Computed values

r2SCAN predicts that WVSe4 [P-6m2] has a magnetic moment of 0.16 μB/atom. r2SCAN predicts that tetragonal F12 Fe1 P2 [I-42d] has a magnetic moment of 0.27 μB/atom. PBE predicts that orthorhombic S5 V2 [Cmmm] (P = 0.5 GPa) has a magnetic moment of 0.12 μB/atom. PBEsol gives tetragonal Nb1 O6 Ru1 Sr2 [I4/m] (ε_biax = +1.6% in the (001) plane) a magnetic moment of 0.10 μB/atom. AM05 predicts that monoclinic La2 Mn1 O6 Sn1 [C2/m] (+2% uniaxial strain parallel to [100]) has a magnetic moment of 0.50 μB/atom. As measured, CrTe2 (P-3m1) has a saturation moment per atom of 0.7 μB (magnetisation). rSCAN predicts that 1T-CrTe2 has a magnetic moment of 0.85 μB/atom. PBEsol gives orthorhombic Co1 Fe3 Ni2 [Pmmm] (P = 5 GPa) a magnetic moment of 1.75 μB/atom. PBE+U gives orthorhombic Cr1 Cu1 O6 Sr4 [Cmcm] a magnetic moment of 0.00 μB/atom. PBE gives MgCr2O4 [Cmc21] a magnetic moment of 0.00 μB/atom. r2SCAN predicts that Fe2Co2N [P4/mmm] (-0.8% biaxial strain in the (001) plane) has a magnetic moment of 1.75 μB/atom. PBEsol gives cubic Cr1 Nb1 O6 Pb1 Sr1 [F-43m] (ε_biax = -2.25% in the (001) plane) a magnetic moment of 0.30 μB/atom. Experimentally, MnPtSb (F-43m) has a saturation moment per atom of 1.32 μB (ground state). r2SCAN predicts that MnPtSb [F-43m] has a magnetic moment of 1.38 μB/atom. vdW-DF-cx gives KLaSnRuO6 [F-43m] a magnetic moment of 0.20 μB/atom. Experiment gives Fe1 La1 O3 (orthorhombic perovskite, Pnma) at ambient pressure a saturation moment per atom of 0.0088 μB (single crystal, in a saturating field, weak ferromagnetic moment of canted antiferromagnet). SCAN gives rhombohedral Fe1 La1 O3 [R-3c] (P = 8 GPa) a magnetic moment of 0.74 μB/atom. r2SCAN gives tetragonal Ni2 O5 Sb1 [I4_1/amd] a magnetic moment of 0.38 μB/atom. PW91 gives hexagonal Sn2 V1 [P6_422] a magnetic moment of 0.26 μB/atom. PW91 predicts that NiAs-type CrSb [P6_3/mmc] (initial space group P63/mmc) has a magnetic moment of 1.40 μB/atom. HSEsol predicts that a sheet of CrNbS4 has a magnetic moment of 0.02 μB/atom. HSE06@PBE predicts that monoclinic Ir1 Li2 O3 [C2/m] (+3% uniaxial strain parallel to [001]) has a magnetic moment of 0.17 μB/atom. LDA predicts that 1T-Li2MnO2 has a magnetic moment of 1.00 μB/atom. r2SCAN predicts that tetragonal Co2 K6 O5 [P4_2/mnm] has a magnetic moment of 0.00 μB/atom. PBEsol gives orthorhombic Au1 Co1 In2 [Cmmm] (remark: doubtful) a magnetic moment of 0.23 μB/atom. PBEsol gives Fe2CoNi [P2/m] (-1% uniaxial strain along [010]) a magnetic moment of 1.86 μB/atom. LDA predicts that cubic I6 Mo1 Rb3 [Fm-3m] (P = 15 GPa) (remark: doubtful: the run may have ended in a false, metastable or unconverged electronic or spin state) has a magnetic moment of 0.00 μB/atom.